First-principles data

- AgNi (P3m1): MACE-MPA-0 (machine-learned potential) (remark: without LO-TO splitting) highest-frequency Γ mode without LO–TO splitting 244 cm-1
- 33R-silicon carbide, +1% axial strain along [1-100] at fixed cross-section: Tersoff (force field) strain energy E$_s$ 1.556 meV/atom, applied uniaxial stress (σ > 0 for tension) 4.780 GPa
- Y$_2$InN$_3$ (P-3m1): MACE-MPA-0 (machine-learned potential) (remark: without LO-TO splitting) highest-frequency Γ mode without LO–TO splitting 504 cm-1
- MoTaN$_2$ (P6$_3$/mmc): MACE-MPA-0 (machine-learned potential) (remark: without LO-TO splitting) highest-frequency Γ mode without LO–TO splitting 523 cm-1
- Ba$_2$ZrTiO$_6$ (P4/mmm), under biaxial strain of +1.2% in the (001) plane: PBEsol atomic volume 14 Å³ per atom
- CsTlPtCl$_3$Br$_3$ (R3m): LDA (remark: without LO-TO splitting) highest-frequency Γ mode without LO–TO splitting 327 cm-1
- wurtzite boron nitride, under 2 GPa: LDA lowest optical-branch frequency at the BZ center (negative for an imaginary mode) 475.2 cm-1, ⟨ε$_∞$⟩ 4.569, orientationally averaged refractive index in the long-wavelength limit 2.138, double refraction (n$_e$ − n$_o$) 0.035 [experiment: BN (F-43m) at ambient pressure: refractive index = 2.1 (300 K, infrared); BN (cubic, F-43m) at ambient pressure: electronic permittivity = 4.5 (300 K); BN (hexagonal layered (hBN), P63/mmc) at ambient pressure: size of the birefringence = 0.9 (single crystal, at 250 nm, optically negative, imaging spectroscopic ellipsometry)]
- Zr4Si3Ge (P2/m): rev-vdW-DF2 atomic volume 19 Å³ per atom
- Cs2TeBrF6 (Fm-3m): PBEsol electronic DOS in a window of about ±0.2 eV centered on the Fermi energy 0.403 states/eV per atom
- PbZnSSe (P3m1): PET-MAD-S 1.6 (machine-learned potential) (remark: without LO-TO splitting) highest-frequency Γ mode without LO–TO splitting 307 cm-1
- La2IrSn4 (Amm2): PBE atomic volume 27 Å³ per atom
- In$_2$NAs (P3m1): LDA (remark: doubtful) mean Fermi velocity ⟨v$_F$⟩ 3.518 10⁵ m/s
- LaGa$_2$ (P6/mmm), constrained to the LaCu$_2$ lattice: LDA electronic DOS in a window of about ±0.2 eV centered on the Fermi energy 0.622 states/eV per atom, mean Fermi velocity ⟨v$_F$⟩ 4.254 10⁵ m/s
- Nb$_6$BiSb (Pm-3): PET-OMAD-S (machine-learned potential) bulk modulus B$_0$ 163 GPa
- chalcopyrite copper indium diselenide (I-42d): LDA (remark: doubtful: it includes the strain energy of another functional's geometry) formation energy from the elements -0.4 eV atom⁻¹ [experiment: formation enthalpy = -200 kJ/mol]
- W4SSe7 (P3m1): HSE06@PBE computed direct gap E$_g$,dir 1.583 eV